## TlCa₂₃Zr₃TaO₃₂ [Fmm2, orthorhombic]
r²SCAN0 results
calculated energy band gap: 4.74 eV

## CuSe2O6 [Cc]
r²SCAN+U+rVV10 results
calculated energy band gap: 2.22 eV

## BaSr₄Zn₂TiN₆ [P4/nmm, tetragonal]
HSE06 results
calculated energy band gap: 1.60 eV

## Bi₃Mg₂Br₄ [P3, trigonal]
HSE06 results
calculated energy band gap: 0.09 eV

## CdGe₃Se₄ [R-3m, rhombohedral]
r²SCAN+rVV10 results
calculated energy band gap: 0.15 eV

## Ba8CoFe3S16 [Pm]
HSE06 results
calculated energy band gap: 0.00 eV

## scandium difluoride [P2₁/c, monoclinic]
HSE06 results
calculated energy band gap: 1.57 eV

## Pt₃Bi₄ [P-3m1, trigonal]
r²SCAN+D4 results
calculated energy band gap: 0.00 eV

## Mo₄RuPd₃ [P4mm, tetragonal]
PBEsol results
calculated energy band gap: 0.00 eV

## Fe₇Rh₂Al [P4/mmm, tetragonal]
PBEsol results
calculated energy band gap: 0.00 eV

## SrSn₂O₅ [Cmcm, orthorhombic]
HSE06 results
calculated energy band gap: 3.09 eV

## CoAl₃O₆ [R-3, rhombohedral]
HSE06 results
calculated energy band gap: 4.85 eV

## Zn₂PCl [I-42d, tetragonal]
evGW0 results
calculated energy band gap: 3.49 eV

## Ca₄La₆IrPd₃₉Al₁₀ [Pmm2, orthorhombic]
r2SCAN results
calculated energy band gap: 0.00 eV

## 4H-SiC [P63mc]
HSE06 with spin-orbit coupling results
calculated energy band gap: 3.14 eV
experiment: band gap 3.26 eV (4H, below 5 K)

## LaNi₈P₂₄ [Pm-3, cubic]
r2SCAN results
calculated energy band gap: 0.00 eV

## Sr₃MgHfN₄ [Pnna, orthorhombic]
HSE06 results
calculated energy band gap: 2.60 eV

## BiTaO4 [P2/c]
G0W0 with spin-orbit coupling results
calculated energy band gap: 3.58 eV
experiment: BiTaO4 (phase not stated): band gap 2.6 eV

## AlMo3Si2(NH)2(OH)N6 [Cm]
HSE06 results
calculated energy band gap: 1.77 eV

## Al₂GeTe₂ [P2₁/m, monoclinic]
HSE06 results
calculated energy band gap: 2.03 eV

## Ca₂HfSiO₆ [P2₁/c, monoclinic]
HSE06 results
calculated energy band gap: 6.65 eV

## 1T-germanium diiodide
HSE06 results
calculated energy band gap: 2.58 eV
experiment: band gap 2.59 eV (optical measurement)

## RuGa₂ [Fddd, orthorhombic]
HSE06 results
calculated energy band gap: 0.57 eV
experiment: band gap 0.36 eV (polycrystal, 95% dense, Arrhenius fit of resistivity above 500 K)

## Ru4Ga3Ge [Pmmm]
r2SCAN results
calculated energy band gap: 0.00 eV